TaMo (Cmmm, No. 65), on the lattice of WMo; GGA-PBE; lowest Γ-point phonon frequency excluding acoustic modes (imaginary reported as negative) 167.7 cm-1
WMoSe2Te2 (Cm, No. 8), -1.2% uniaxial strain along [010]; DFT-LDA; hole conductivity effective mass (directional harmonic mean) 1.478 m0
CdGa2O4 (I-4); HSE06@PBE; calculated smallest direct gap 3.438 eV [experimental value: CdGa2O4 (Fd-3m): band gap 3.5 eV (powder, diffuse reflectance)]
Ba2PbTi3O9 (P4/mmm, No. 123), at 5 GPa; r²SCAN; cell volume per atom 12.3 A^3/atom
PbFe2TiO6 (R3, No. 146); PW91; magnetization M 0.00 μ_B/atom
PdPt2 (P-3m1, No. 164), on the lattice of PdNi2; GGA-PBEsol; average nearest-neighbor distance 2.526 Å; mean distance between the platinum site and the 12 closest atoms 2.574 Å
Al5P2As3 (R3m), +1% biaxial strain in the (0001) plane, other dimensions held; PBE+D3(BJ); hole conductivity effective mass (directional harmonic mean) 0.284 m0; elastic strain energy 2.593 meV atom⁻¹; mean in-plane stress σ∥ (positive = tensile) 1.862 GPa
CdMg5Se6 (P3m1, No. 156); GGA-PBEsol; cell volume per atom 26.5 A^3/atom
CuBiF4 (R-3m); DFT-LDA (remark: doubtful); hole conductivity effective mass (directional harmonic mean) 5.272 m0
HfSnO4 (Imma, No. 74); GGA-PBEsol; ΔHf -2.40 eV per atom
silver; optB86b-vdW; cell volume per atom 17.1 A^3/atom [experimental value: volume 17.05 Å³/atom (293 K, diffraction)]
Ga3AlO6 (Cm, No. 8), +2.25% shear strain between [100] and [010]; GGA-PBEsol; average nearest-neighbor distance 1.856 Å; min. O–1NN distance 1.834 Å; distance from oxygen to the furthest atom in its first coordination sphere 2.078 Å